When KLaTi2O6 (Amm2) (on the lattice of KLaZr2O6) is calculated with WC, the theoretical band gap is 2.29 eV.
We ran DFT (LDA) on Ni5Al3 (#65) ((001) biaxial strain, ε = -2%) and found that its theoretical band gap is 0.00 eV.
We ran DFT (LDA) on Na2SeO4 (#70) and found that its theoretical band gap is 2.86 eV.
We ran DFT (PBE) on TlGaSe2 (#23) and found that its theoretical band gap is 0.30 eV. Experiment gives TlGaSe2 (monoclinic, C2/c) a band gap of 1.95 eV (indirect).
When Fe7Ni (#12) ((001) biaxial strain, ε = +1%) is calculated with DFT (LDA), the theoretical band gap is 0.00 eV.
When NiAs-type SnCu (at p = 6 GPa) is calculated with DFT (PBE), the theoretical band gap is 0.00 eV.
When LaTaO4 (#115) is calculated with DFT (LDA), the theoretical band gap is 1.95 eV.
When Mg4VN4 (P-43m) (+2.4% biaxial strain in the (110) plane) is calculated with optB88-vdW, the theoretical band gap is 0.00 eV.
We ran DFT (r2SCAN) on RbScO2 (#194) ((0001) biaxial strain, ε = -3%) and found that its theoretical band gap is 3.95 eV.
We ran HSE06@PBE on AlNbO4 (#88) and found that its theoretical band gap is 4.99 eV.
We ran rSCAN on In4Ga4SSe7 (#156) ((0001)-plane biaxial strain: +1.5%, cell clamped out of plane) and found that its theoretical band gap is 0.70 eV.
We ran r2SCAN0 on wurtzite CdS (#186) and found that its theoretical band gap is 3.09 eV. Experimentally, CdS (P63mc) has a band gap of 2.4 eV (bulk).
When AgBiSe2 (#156) is calculated with HSE06@PBE, the theoretical band gap is 1.78 eV. Experiment gives AgBiSe2 (P-3m1) a band gap of 0.6 eV (at an unstated temperature).
We ran PW91 on GaGeSbSe4 (#119) (at p = 3 GPa) and found that its theoretical band gap is 0.00 eV.
When InSc2AlN4 (#115) is calculated with r2SCAN0 (remark: doubtful: the k-points may have missed a band edge, or a crossing of bands), the theoretical band gap is 3.94 eV.
When B2NP (#38) (at p = 2 GPa) is calculated with HSE06@PBE (remark: doubtful: the k-points may have missed a band edge, or a crossing of bands), the theoretical band gap is 1.69 eV.